Computed values

| compound | symmetry | system | functional | remark | result | experiment |
|---|---|---|---|---|---|---|
| Sn5Co2Y4 | C2/m, no. 12 | +1% biaxial (010) strain at constant perpendicular cell length | SevenNet-0 (machine-learned potential) | - | energy difference ΔE with respect to the unstrained lattice 2.294 meV per atom; avg. in-plane stress (+ = tension) 1.518 GPa | - |
| WTi4C2N3 | R3m, no. 160 | - | PET-OMat-S (machine-learned potential) | - | formation enthalpy -1.08 eV/atom | - |
| AlGa6N2As5 | Cm, no. 8 | - | GFN1-xTB (tight binding) | - | volume 20.0 Å³ per atom | - |
| Al2In2NSb3 | Pmm2, no. 25 | - | GGA-PBEsol | - | density of states within about 0.2 eV of the Fermi energy 0.142 states/eV per atom | - |
| Ga2Ni3IrMn2 | P-4m2, no. 115 | - | SevenNet-l3i5 (machine-learned potential) | - | elastic stiffness constant C44 81.25 GPa; Hill-averaged Poisson ratio 0.341; longitudinal sound speed in the polycrystalline material 4.560 km s⁻¹; shear sound speed (polycrystalline) 2.239 km s⁻¹; Debye temperature from elastic constants 320.6 K | - |
| CTe2 | P42/mnm | - | HSE06+D3 | - | volume 40.8 Å³ per atom | - |
| AuIrS4 | P2/m, no. 10 | +2.25% biaxial (001) strain at constant perpendicular cell length | HSE06 hybrid DFT | - | electron effective mass m* 0.52 m₀ | - |
| cadmium sulphide | R-3m, no. 166 | - | GLLB-SC | - | calculated band gap 2.35 eV | CdS (hexagonal, P63mc): band gap 2.42 eV |
| In3Al2P5 | C2/m | +1.2% biaxial strain in the (001) plane | r2SCAN meta-GGA | - | calculated band gap 0.00 eV | In3Al2P5 (alloy, P63mc): band gap 2.23 eV (nanostructure, 300 K, photoluminescence) |
| Ru2Mo3Nb4 | P-3m1, no. 164 | - | GGA-PBEsol | without LO-TO splitting | ω_max(Γ) 232 cm⁻¹ | - |
| ZrSeTe | Cm, no. 8 | - | r²SCAN+D3(BJ) | - | volume 28.5 Å³ per atom | - |
| NbCrMo2N4 | P-3m1, no. 164 | - | r2SCAN meta-GGA | - | elastic stiffness constant C33 773.0 GPa; elastic stiffness constant C44 233.2 GPa; Hill-averaged Poisson ratio 0.236; longitudinal sound speed in the polycrystalline material 8.837 km s⁻¹; shear sound speed (polycrystalline) 5.193 km s⁻¹; Debye temperature from elastic constants 802.4 K | - |
| Ni7W | Fm-3m, no. 225 | - | r2SCAN meta-GGA | - | calculated band gap 0.00 eV | - |
| Ga2Al4AsBi5 | P3m1 | on the lattice of Ga2Al4AsSb5 | r²SCAN+D3(BJ) | - | calculated band gap 0.00 eV | - |
| Al7Co2Nb2Ta | Cm, no. 8 | under uniaxial strain of -0.75% in the [010] direction | r2SCAN meta-GGA | - | volume 14.8 Å³ per atom | - |
| CuCoIrW | F-43m, no. 216 | - | MGGAC | doubtful | density of states within about 0.2 eV of the Fermi energy 0.539 states/eV per atom; highest spin moment of any atom 1.469 μ_B | - |
| PSeF3 | Pmn21, no. 31 | under 8 GPa pressure | HSE06+D3 | - | electron effective mass m* 0.60 m₀ | - |
| Rb2PdHg2Cl8 | C2/m | - | r2SCAN meta-GGA | - | formation enthalpy -1.24 eV/atom | - |
| Mo2VPd2Se10 | P-3m1, no. 164 | - | r²SCAN+rVV10 | - | net magnetization 0.08 μB per atom | - |
| NaInS | R-3m, no. 166 | - | GGA-PBEsol | - | formation enthalpy -0.20 eV/atom | - |
| ZnLi3 | Fm-3m, no. 225 | - | r2SCAN meta-GGA | - | density of states within about 0.2 eV of the Fermi energy 0.417 states/eV per atom; average Fermi velocity 8.111 10⁵ m/s; GH 8.46 GPa; E_Hill 22.71 GPa; elastic stiffness constant C11 26.49 GPa; elastic stiffness constant C12 22.89 GPa | - |
| hafnia | Pa-3, no. 205 | at the lattice parameters of PtO2 | r2SCAN meta-GGA | - | onset energy of strong light absorption (abs. coeff. 10/μm) 5.793 eV; reflectance at 589 nm 14.36 %; index of refraction n for 589 nm light 2.220; optical constant k at λ = 589 nm 0.000; index of refraction n for 193 nm light 3.420; optical constant k at λ = 193 nm 1.047 | unstrained HfO2 (phase not stated): refractive index 1.95 (infrared) |
| BaSeBr | Immm, no. 71 | - | r2SCAN meta-GGA | - | volume 37.0 Å³ per atom | - |
| CaSc2Te4 | I422 | - | GGA-PBEsol | - | volume 32.1 Å³ per atom | - |